{"formula": "RuO2F", "sg": "C2/c", "xc": "HSE06", "maximum magnetic moment on an individual atom [μ_B]": 1.19, "spontaneous magnetization [T]": 0.00}
{"formula": "Mn7C", "sg": "I4/mmm", "xc": "r2SCAN", "remark": "the magnetic order is undecided", "maximum magnetic moment on an individual atom [μ_B]": 3.84, "spontaneous magnetization [T]": 0.38, "unsigned degree of spin polarisation at EF [%]": 27}
{"formula": "NbAsS5", "sg": "R3m", "xc": "r²SCAN+rVV10", "maximum magnetic moment on an individual atom [μ_B]": 0.12, "spontaneous magnetization [T]": 0.00, "unsigned degree of spin polarisation at EF [%]": 5, "FM stabilisation energy against the most favourable competing order [meV per magnetic atom]": 18}
{"formula": "Mn2NiSb", "sg": "Pmn21", "xc": "r2SCAN", "maximum magnetic moment on an individual atom [μ_B]": 3.73, "spontaneous magnetization [T]": 0.00, "unsigned degree of spin polarisation at EF [%]": 0.00}
{"formula": "Sr2B", "sg": "C2/m", "xc": "r2SCAN", "maximum magnetic moment on an individual atom [μ_B]": 0.04, "spontaneous magnetization [T]": 0.01, "unsigned degree of spin polarisation at EF [%]": 2, "FM stabilisation energy against the most favourable competing order [meV per magnetic atom]": 49}
{"formula": "BaSrTiF6", "sg": "P3m1", "xc": "r²SCAN+U", "remark": "the magnetic order is undecided", "maximum magnetic moment on an individual atom [μ_B]": 1.45, "spontaneous magnetization [T]": 0.16, "FM stabilisation energy against the most favourable competing order [meV per magnetic atom]": 0.0}
{"formula": "TcClF3", "sg": "I4mm", "xc": "r²SCAN+rVV10", "maximum magnetic moment on an individual atom [μ_B]": 1.50, "spontaneous magnetization [T]": 0.00, "FM stabilisation energy against the most favourable competing order [meV per magnetic atom]": -77}
{"formula": "GaV2O4", "sg": "I-4m2", "xc": "HSE06", "maximum magnetic moment on an individual atom [μ_B]": 1.81, "spontaneous magnetization [T]": 0.00}
{"formula": "Mn2Au3Sb3", "sg": "P-1", "xc": "r²SCAN+rVV10", "maximum magnetic moment on an individual atom [μ_B]": 4.18, "spontaneous magnetization [T]": 0.00, "unsigned degree of spin polarisation at EF [%]": 0.00, "FM stabilisation energy against the most favourable competing order [meV per magnetic atom]": -41}
{"formula": "ZnCrF4", "sg": "P-1", "xc": "r²SCAN+U", "maximum magnetic moment on an individual atom [μ_B]": 2.41, "spontaneous magnetization [T]": 0.00, "FM stabilisation energy against the most favourable competing order [meV per magnetic atom]": -9}
{"formula": "LaAuRuO4", "sg": "Pmc21", "xc": "r²SCAN+U", "maximum magnetic moment on an individual atom [μ_B]": 1.07, "spontaneous magnetization [T]": 0.00, "FM stabilisation energy against the most favourable competing order [meV per magnetic atom]": -138}
{"formula": "Ca3LaFe4Sn12", "sg": "Pm-3n", "xc": "r2SCAN", "maximum magnetic moment on an individual atom [μ_B]": 2.35, "spontaneous magnetization [T]": 0.00, "unsigned degree of spin polarisation at EF [%]": 0.00, "FM stabilisation energy against the most favourable competing order [meV per magnetic atom]": -44.9}
{"formula": "Cr7N", "sg": "P-1", "xc": "r2SCAN", "maximum magnetic moment on an individual atom [μ_B]": 2.74, "spontaneous magnetization [T]": 0.00, "unsigned degree of spin polarisation at EF [%]": 0.00}
{"formula": "Re2FePt", "sg": "P-6m2", "xc": "r2SCAN", "maximum magnetic moment on an individual atom [μ_B]": 2.64, "spontaneous magnetization [T]": 0.00, "unsigned degree of spin polarisation at EF [%]": 0.00, "FM stabilisation energy against the most favourable competing order [meV per magnetic atom]": -187}
{"formula": "Ba2Sr2MnFeWSbO12", "sg": "P42", "xc": "r2SCAN", "maximum magnetic moment on an individual atom [μ_B]": 3.97, "spontaneous magnetization [T]": 0.00, "FM stabilisation energy against the most favourable competing order [meV per magnetic atom]": -144}
{"formula": "CrHfNSe2", "sg": "C2/m", "xc": "r²SCAN+rVV10", "maximum magnetic moment on an individual atom [μ_B]": 2.89, "spontaneous magnetization [T]": 0.00, "FM stabilisation energy against the most favourable competing order [meV per magnetic atom]": -12}
{"formula": "InMo3F12", "sg": "R-3m", "xc": "r2SCAN", "maximum magnetic moment on an individual atom [μ_B]": 1.71, "spontaneous magnetization [T]": 0.00, "FM stabilisation energy against the most favourable competing order [meV per magnetic atom]": -24}
{"formula": "Co2NBr", "sg": "C2", "xc": "r²SCAN+rVV10", "maximum magnetic moment on an individual atom [μ_B]": 1.92, "spontaneous magnetization [T]": 0.00, "FM stabilisation energy against the most favourable competing order [meV per magnetic atom]": -179}
{"formula": "BaFe4O4(AsO4)2", "sg": "R3m", "xc": "r²SCAN+U", "maximum magnetic moment on an individual atom [μ_B]": 3.89, "spontaneous magnetization [T]": 0.00, "FM stabilisation energy against the most favourable competing order [meV per magnetic atom]": -165}
{"formula": "VCu", "sg": "Pbcm", "xc": "r2SCAN", "maximum magnetic moment on an individual atom [μ_B]": 1.33, "spontaneous magnetization [T]": 0.00, "unsigned degree of spin polarisation at EF [%]": 0.00, "FM stabilisation energy against the most favourable competing order [meV per magnetic atom]": -39}
{"formula": "Heusler Co2FeGa", "xc": "r2SCAN", "maximum magnetic moment on an individual atom [μ_B]": 2.95, "spontaneous magnetization [T]": 1.32, "unsigned degree of spin polarisation at EF [%]": 6, "experimental value": "saturation moment per atom 1.26 μB"}
{"formula": "Fe6CSb2", "sg": "P-3m1", "xc": "r2SCAN", "maximum magnetic moment on an individual atom [μ_B]": 2.41, "spontaneous magnetization [T]": 0.00, "unsigned degree of spin polarisation at EF [%]": 0.00, "FM stabilisation energy against the most favourable competing order [meV per magnetic atom]": -20}
{"formula": "CoSnWO6", "sg": "Pbcn", "xc": "r²SCAN+U+rVV10", "remark": "the magnetic order is undecided", "maximum magnetic moment on an individual atom [μ_B]": 2.58, "spontaneous magnetization [T]": 0.35, "FM stabilisation energy against the most favourable competing order [meV per magnetic atom]": 0.0}
{"formula": "Mn4N3", "sg": "P21", "xc": "r2SCAN", "maximum magnetic moment on an individual atom [μ_B]": 3.51, "spontaneous magnetization [T]": 0.00, "unsigned degree of spin polarisation at EF [%]": 0.00, "FM stabilisation energy against the most favourable competing order [meV per magnetic atom]": -302}